| formula | symmetry | method | calculated band-gap energy [eV] | observed |
|---|---|---|---|---|
| Nb₂BaO₆ | No. 12 | r²SCAN | 3.94 | Nb2BaO6 (C2221): band gap 3.84 eV (powder, diffuse reflectance) |